| Formula | Symmetry | Case | lab value | Functional | Remark | Result |
|---|---|---|---|---|---|---|
| B1 Ga1 In2 N4 | P3m1 | - | - | GGA-PBEsol | - | electron effective mass m* 0.10 m_e |
| TiS2 | P-3m1 | +1.5% biaxial strain in the (0001) plane | - | DFT-LDA | doubtful | near-Fermi-level density of states (DOS, window half-width ≈ 0.2 eV) 0.187 states/eV per atom |
| GaI3 | - | sheet, on the lattice of InI3 | - | DFT-LDA | - | calculated band gap 1.5 eV |
| Al1 Fe2 | Cmmm | - | - | PET-OMat-S (machine-learned potential) | - | V/N 12 A^3/atom |
| Pt3 S1 Se9 V2 | P3m1 | - | - | PBE+D3(BJ) | - | unit-cell edge length a 3.648 Å; lattice parameter c 25.79 Å; crystallographic density Dx 7.988 g/cc; mean distance to the closest neighbouring atom 2.500 Å; smallest first-neighbour distance of platinum 2.497 Å; maximum first-shell Pt–neighbour separation r_max 2.505 Å |
| kagome FeSn | P6/mmm | - | - | GGA-PBEsol | not the ground state | formation enthalpy -0.1 eV per atom |
| Pb2SeTe | P4mm | -1% uniaxial strain along [001] | - | GGA-PBEsol | - | V/N 31 A^3/atom |
| zinc-blende CdTe | F-43m | +2% isotropic strain within the (111) plane | - | GGA-PBE | - | lowest zone-center optical phonon frequency (negative if imaginary) 123.3 cm⁻¹ |
| Hg1 Ti3 | Pm-3m | - | - | r²SCAN | - | bulk elastic modulus 125 GPa |
| layered hexagonal AlN | P63/mmc | started as P63/mmc | AlN (F-43m): smallest direct gap = 5.93 eV (film, spectroscopic ellipsometry) | HSE | - | calculated direct band gap 4.749 eV |
| Te2 W1 | - | nanosheet | - | GGA-PBEsol | - | calculated band gap 1.2 eV |
| S2 W1 | - | nanosheet, uniaxial strain of +6% parallel to the shortest primitive vector, no Poisson relaxation | - | rSCAN | - | near-Fermi-level density of states (DOS, window half-width ≈ 0.2 eV) 0.334 states/eV per atom |
| Mo2 Nb1 | P-3m1 | - | - | GGA-PBE | - | near-Fermi-level density of states (DOS, window half-width ≈ 0.2 eV) 0.558 states/eV per atom |
| Al1 N2 Y1 | P3m1 | -2.4% isotropic strain within the (0001) plane | - | PET-OMAD-S (machine-learned potential) | - | strain energy Es 10.09 meV per atom; mean in-plane stress σ∥ (positive = tensile) -5.093 GPa |
| I2 Sr1 | Fm-3m | +3% isotropic strain within the (001) plane | - | SevenNet-0 (machine-learned potential) | - | strain energy Es 10.62 meV per atom; mean in-plane stress σ∥ (positive = tensile) 1.228 GPa |
| O6 Sn2 Ti1 Zr1 | Amm2 | - | - | GW (G₀W₀@PBE) | - | calculated band gap 2.3 eV |